Simulation summary

We ran HSE06 on SnPb2O6 (space group C2/m) and found that its volume is 13.9 Å3/atom.
When Mg5VO6 (space group C2/m) is calculated with LDA, the volume is 9.2 Å3/atom.
When La2Rh4NiPtB2 (space group I4/mmm) is calculated with WC, the volume is 15.2 Å3/atom.
We ran MACE-MPA-0 (machine-learned potential) on Ga1 Mg1 O1 P1 (space group Pca2_1) and found that its volume is 16.2 Å3/atom.
When In4SnO8 (space group C2/m) (-1.6% uniaxial strain along [001]) is calculated with r²SCAN, the volume is 14.4 Å3/atom.
When Co2 Ge2 Lu1 (space group I4/mmm) is calculated with PBEsol, the volume is 14.8 Å3/atom.
We ran LDA on Ge1 Hf1 O8 Sn2 (space group Cmmm) and found that its volume is 11.2 Å3/atom.
We ran PBEsol on Cd2HgZn3S6 (space group P3m1) (+2% biaxial strain in the (10-10) plane) and found that its volume is 22.4 Å3/atom.
We ran r²SCAN on Li1 Na1 O4 Te1 (space group I-4) and found that its volume is 16.1 Å3/atom.
We ran PET-OMat-S (machine-learned potential) on Ca1 Li2 Si1 (space group F-43m) and found that its volume is 19.9 Å3/atom.
Measurements on Cr2 Mn1 S4 (Fd-3m) find a volume of 18.45 Å³/atom (diffraction). When Cr2 Mn1 S4 (space group P-1) is calculated with r²SCAN (remark: doubtful), the volume is 17.5 Å3/atom.
When F1 Te1 Y1 (space group P-6m2) is calculated with LDA, the volume is 19.8 Å3/atom.